crystal, space group, case, method, remark, result, observed
tetragonal Ba1 O6 Sr1 Ti2, P4/mmm, -0.5% uniaxial strain along [001], GGA-PBEsol, doubtful, direction-averaged hole mass mh (harmonic mean) 1.137 m_0, -
K2NiC2O6, Fdd2, -, r²SCAN, -, "calculated k-mesh bandgap (can be wider than the actual bandgap, values under 0.1 eV given as 0) 2.58 eV", -
monoclinic Fe1 Ge2 Mn1, P21, -, r²SCAN, -, calculated Eg 0.00 eV, -
2H-SnS2, P-3m1, -, PET-MAD-S 1.6+D3(BJ) (machine-learned potential), -, bulk modulus 40 GPa, "bulk modulus 29 GPa (berndtite, single crystal, isothermal, linear P-V fit to 5 GPa, static compression)"
CsPbCl3, I4/mcm, -, HSE06@PBE, -, calculated min. direct gap 3.050 eV, -
orthorhombic Ga2 In2 Se1 Te3, Pmm2, at 3 GPa, vdW-DF2, -, average DOS within approximately ±0.2 eV of the Fermi level 0.377 states/eV per atom, -
1T-TiSe2, P-3m1, at 3 GPa, LDA, -, average DOS within approximately ±0.2 eV of the Fermi level 0.321 states/eV per atom; mean magnitude of the group velocity on the Fermi surface 4.826 10⁵ m/s, -
tetragonal Hf1 N2 Zr1, P4mm, "+2% biaxial strain in the (001) plane, other dimensions held", GGA-PBEsol, -, half-trace of the in-plane stress tensor (compression negative) 12.54 GPa, -
FeZnSn8, C222, -, GGA-PBE, -, magnetic moment per atom 0.08 μB/atom, -
orthorhombic O4 Ti1 W1, Pnc2, -1.6% uniaxial strain along [100], GGA-PBEsol, -, lattice constant a 4.862 angstrom; cell parameter along the b axis 4.650 angstrom; lattice parameter c 5.640 angstrom; D_calc 7.703 g cm⁻³; mean distance to the closest neighbouring atom 1.940 angstrom; d_min(O–first shell) 1.925 angstrom, -
monoclinic Co3 Ni2 Si10, C2/m, -2.4% biaxial strain in the (001) plane, MACE-MPA-0 (machine-learned potential), -, cell volume per atom 12.8 Å^3/atom, -
orthorhombic Mo2 Nb1 W3, Amm2, +2.25% uniaxial strain along [010], r²SCAN, -, cell volume per atom 16.3 Å^3/atom, -
cubic Mo1 Ta2 Zn1, Fm-3m, -, GGA-PBE, -, lowest ω_opt(Γ) (< 0 if imaginary) 113.1 cm-1, -
rhombohedral Br2 Pb1, R-3m, started as R-3m (form 1), HSE06@PBE, -, calculated Eg 3.29 eV, "Br2 Pb1 (Pnma): band gap 4.1 eV (8 K, two-photon excitation spectroscopy)"
tetragonal Al1 As1 Ga1 N1, I-4m2, -, r²SCAN, -, calculated Eg 0.00 eV, -
Ga2HgSn, Cm, -, GGA-PBEsol, -, D_calc 8.711 g cm⁻³; mean distance to the closest neighbouring atom 2.757 angstrom; lattice constant a 6.043 angstrom; cell parameter along the b axis 3.682 angstrom; lattice parameter c 8.211 angstrom; conventional-cell β 106.8 degrees, -
tetragonal Mo1 Ru4 Ta1 Ti2, P4/mmm, -, r²SCAN, -, D_calc 10.81 g cm⁻³; mean distance to the closest neighbouring atom 2.675 angstrom; lattice constant a 4.346 angstrom; lattice parameter c 6.319 angstrom; avg. NN distance at the Mo site (8 neighbors) 2.711 angstrom, -
bcc Fe, -, -1.5% biaxial strain in the (001) plane, EAM (force field), -, cell volume per atom 11.6 Å^3/atom, "unstrained Fe (Im-3m): volume 11.76 Å³/atom (298 K, diffraction)"
tetragonal Ge1 Mg1 O2, P4mm, at 1.5 GPa, LDA, -, electron band mass 0.82 m_0, -
trigonal Ga2 In1 P3, P3m1, at 8 GPa, GGA-PBE, -, cell volume per atom 20.6 Å^3/atom, -
hexagonal BN, -, +1.5% uniaxial strain along [1-100], WC, -, calculated Eg 3.45 eV, "unstrained BN (hexagonal, P63/mmc): band gap 6.4 eV (approximate)"
fluorite-type SiO2, -, -, GGA-PBE, -, calculated min. direct gap 2.305 eV, "SiO2 (P42/mnm): optical gap 8.75 eV (single crystal, 290 K, optical absorption threshold)"
tetragonal Hg1 Mn2 Te3, I-4m2, spins alternating (110) planes, HSEsol, -, magnetic moment per atom 0.00 μB/atom, -
CsRbAl2BrCl5, Imm2, -, PET-OMat-S+D3(BJ) (machine-learned potential), -, E_form -1.72 eV per atom, -